Calculated properties

1. breaking of the Si-O bond in a cluster model of SiO2, Si(OH)3-OSiH3, by HF with H3O⁺ participation in the aqueous phase, associative mechanism, 3 additional explicit waters, preformed etchant complex at 1 mol/L: DLPNO-CCSD(T)/CBS//B3LYP-D4 plus ωB97M-V/SMD solvation (remark: this method missed its lab check) free energy of the pre-reaction complex with respect to the isolated reactants at 25 °C 27.7 kJ mol⁻¹, free energy of TS1 (Si–F formation with H transfer) relative to the isolated reactants at 25 °C 70.0 kJ mol⁻¹, Gibbs free energy of the first intermediate (adduct) relative to the separated reactants at 25 °C 48.3 kJ mol⁻¹, TS2 free energy referenced to the free reactants (H-transfer step, T = 25 °C) 53.2 kJ mol⁻¹, free energy of intermediate 2 (an adduct) with respect to the isolated reactants at 25 °C 38.8 kJ mol⁻¹, free energy at 25 °C of the third activated complex (cleavage of the Si-O bond) with the separated reactants taken as zero 40.9 kJ mol⁻¹
2. a-SiO2 with an OH site density of 4.1 sites/nm², reaction O-H* + SiH3Cl → O-SiH2Cl* + H2, 1.45 nm² supercell: r²SCAN+rVV10 (remark: one patch of a glass that a learned potential made; the slab has a lower form) d_Si-O (new bond, product state) 1.64 Å, d_H-O (new bond, product state) 0.96 Å
3. aqueous-phase [Ag(C5H7O2)(H2O)], linear, singlet, ligand bound by 1 C; ligand, in any protonation state: acetylacetonate: B3LYP-D4/C-PCM with no outer waters length of the O–H bond to the most positive H atom 0.972 Å, zero-point energy 352.4 kJ mol⁻¹, number of atoms coordinated to Ag 2
4. surface-hydroxylated m-HfO2(-111) (2.3 OH_t and 2.3 OH_br per nm²), C atom (bonded to 2 H, C and S) of intact adsorbed HexSH, at a coverage of 0.76/nm²: HSE06 ΔSCF on r²SCAN+rVV10 geometries (remark: its lab check passed, but had no case like this) binding energy Eb of the carbon 1s level with respect to the vacuum level of the surface without adsorbates (calibrated to one measured line) 290.59 eV
5. gaseous AlF3(CO), name: carbonyltrifluoroaluminium: B2GP-PLYP-D3(BJ)//ωB97X-D3(BJ) (remark: not checked against measurements) vertical IE 14.21 eV, EA (vertical) 0.03 eV, adiabatic electron affinity EA_ad 1.26 eV, anion vertical electron detachment energy (VEDE) 2.43 eV
6. substrate-free alpha-Al2O3 film (R-3c corundum) with (01-12) orientation and 8 layers of cations, indexed with a = 4.8 Å, b = 4.8 Å, c = 13.0 Å, coverage of 2 HF per 24 Å² on each surface: r²SCAN+rVV10 (remark: not checked against measurements) surface energy γ (mean of both faces, relative to the crystal and free HF at 0 K) -0.78 J m-2, total energy minus the energies of α-phase bulk (corundum, R-3c) and isolated HF at 0 K -147.4 meV per cation, [E(slab + n HF) − E(bare slab) − n E(HF)]/n -2.249 eV
7. hydrogen–argon neutral-atom pair in isolation, lowest-lying state found, measured from the free-atom dissociation limit: scalar-relativistic Hartree-Fock (remark: not checked against measurements) potential energy of interaction with the atoms 1.2 Å apart 4.455 eV, potential energy of interaction with the atoms 1.3 Å apart 3.491 eV, potential energy of interaction with the atoms 1.4 Å apart 2.734 eV, potential energy of interaction with the atoms 1.5 Å apart 2.137 eV, potential energy of interaction with the atoms 1.6 Å apart 1.665 eV, potential energy of interaction with the atoms 1.8 Å apart 0.997 eV
8. AlN (No. 186), ordered alloy with P substituting for 1 of 8 N atoms, wurtzite, charge-neutral Al8N7P supercell, space group P3m1: r2SCAN average lattice parameter a referred to the host unit cell 3.204 Å, mean cell parameter c, normalised to the host cell 5.122 Å, (V_alloy − V_host) per P atom 16.0 Å^3
9. P at the Σ9 symmetric tilt GB in bcc Mo with boundary plane (114) and tilt axis [1-10], solute in place of Mo, solute density per area 2.37 nm⁻²: LAK + Landauer transport (remark: the same calculation in r2SCAN missed its lab check on pure metals' clean boundaries; the functionals differ widely on the added resistance; may not be converged) added area-specific resistance vs. the undoped boundary -0.064 fΩ m², RA 0.895 fΩ m², mean electron reflection probability 51.4 %, area-normalized Landauer conductance 0.5749 ×10¹⁵ S/m²
10. amorphous oxide of In and Ga in the atomic ratio 1:5, O atom (neighbours Ga at 1.80 Å (which has 4 O), Ga at 1.85 Å (5 O), Ga at 1.93 Å (5 O)), melt-quench model no. 1, without defects: HSE06 ΔSCF on r²SCAN geometries (remark: not checked against measurements; a learned potential made the glass) O 1s binding energy relative to the average for oxygen in the defect-free film -0.19 eV
11. MoSi2 (No. 139): r2SCAN formation energy -0.47 eV atom⁻¹; vs expt.: formation enthalpy = -131 kJ/mol (298 K, thermochemical tables)
12. CH3Cl adsorbed on Si-terminated IrSi(011) (axes b < a < c): optB88-vdW//rev-vdW-DF2 (remark: the same calculation in rev-vdW-DF2 missed its lab check on binding energies) adsorption free energy in the harmonic approximation at 200 °C and 10 Pa 0.58 eV, adsorption free energy in the harmonic approximation at 300 °C and 10 Pa 0.79 eV, adsorption free energy in the harmonic approximation at 400 °C and 10 Pa 0.99 eV